Calculated properties

Ag₅Zn in Pmmm, #47
functional: HSE06
density of states N(E) averaged over approximately E_F ± 0.2 eV: 0.232 states/eV per atom

KAg3HfSe4 in P-43m
functional: r2SCAN+D3(BJ)-ATM
calculated E_g (direct): 2.159 eV

SrMoF6 in P312
functional: r2SCAN
heat of formation: -3.28 eV/atom

V₂PdAsS₄ in P-3m1, #164
functional: HSE06
calculated bandgap: 0.00 eV

Al5P2AsN2 in I-4m2, at 6 GPa
functional: r2SCAN+D4
static dielectric constant: 10.9

MgNi2Zn3 in P6/mmm
functional: mBEEF
density of states N(E) averaged over approximately E_F ± 0.2 eV: 0.400 states/eV per atom

Hf₄PbGe in I422, #97
functional: LDA
atomic volume: 20.1 Å^3/atom

In2AlP2As in Cm
functional: PBEsol
remark: doubtful
static dielectric constant: 13.6

Ti in P6/mmm, #191, +1.2% [1-100] uniaxial strain
functional: HSE06
calculated bandgap: 0.00 eV
lab value: unstrained Ti (P63/mmc): band gap 0 eV (a metal, no gap)

Mo₂Ru₄AgAl in R-3m, #166
functional: vdW-DF-cx
atomic volume: 14.3 Å^3/atom

Ba₂CaZn₃O₃S₃ in R3, #146, -4.5% (0001) biaxial strain
functional: HSE06
calculated bandgap: 3.99 eV

AlBiO3 in C2/m
functional: r2SCAN
remark: without LO-TO splitting
top zone-centre optical mode: 658 1/cm

RbVOBr3Cl in P1
functional: PET-OMat-S (machine-learned potential)
remark: doubtful: it relaxed to a cell whose proportions differ from the given one's by over 8%
atomic volume: 33.2 Å^3/atom

Y₂In₂S in R-3m, #166
functional: r2SCAN
calculated bandgap: 0.00 eV

Na2TaBiO6 in R3, at 8 GPa
functional: GLLB-SC
calculated E_g (direct): 3.889 eV

CuAu-ordered CuAlSe2 in P-4m2, -0.8% uniaxial strain along [110]
functional: HSE06+D3
wavenumber of the lowest-lying optical phonon at the Brillouin zone centre (negative if imaginary): 64.11 1/cm

BaPAs in P2₁/m, #11
functional: SevenNet-0 (machine-learned potential)
atomic volume: 28.4 Å^3/atom

MnRuCoAl in F-43m, #216
functional: PET-OMat-S (machine-learned potential)
heat of formation: -0.35 eV/atom

MgHg₂Zn₂S₅ in Imm2, #44
functional: PBEsol+D3(BJ)
heat of formation: -0.76 eV/atom

ZrNb₂CN₂ in Imm2, #44
functional: PBEsol
aggregate compressional wave velocity V_P: 8.151 km/s
v_t (polycrystal): 4.663 km/s
Debye temperature from elastic constants: 690.3 K

fluorite-type LuH₂ in Fm-3m, #225, under +4.5% shear between [001] and [110]
functional: HSE06
wavenumber of the lowest-lying optical phonon at the Brillouin zone centre (negative if imaginary): 930.9 1/cm

SrPbTi₂O₆ in Pmm2, #25
functional: N12
heat of formation: -2.68 eV/atom

Ag3Co3Se5S in Cm
functional: LDA
remark: doubtful: it includes the strain energy of another functional's geometry
heat of formation: -0.12 eV/atom

WCrO₄ in Immm, #71
functional: HSE06
heat of formation: -2.18 eV/atom

Pb₄SiGe₃ in P3m1, #156
functional: SevenNet-0 (machine-learned potential)
wavenumber of the lowest-lying optical phonon at the Brillouin zone centre (negative if imaginary): 16.67 1/cm

Be2Zn3CdSe4Te2 in P1
functional: r2SCAN
static dielectric constant: 9.7

NaNO₃ in R32, #155
functional: LDA
atomic volume: 11.7 Å^3/atom
lab value: NaNO3 (R-3c): volume 12.48 Å³/atom (293 K, diffraction)

Pb3Zn2S2Te3 in Cm
functional: TASK
average electron effective mass: 0.56 m₀

SnHfSi₂O₈ in Cmm2, #35
functional: PBEsol
atomic volume: 10.0 Å^3/atom

Lu₂Al₂GaN₅ in R-3m, #166
functional: r2SCAN
remark: without LO-TO splitting
top zone-centre optical mode: 729 1/cm

ScPdCoIn in F-43m
functional: PET-OMat-S (machine-learned potential)
bulk elastic modulus: 117 GPa

NiCoO₂ in R-3m, #166
functional: HSE06
atomic volume: 9.4 Å^3/atom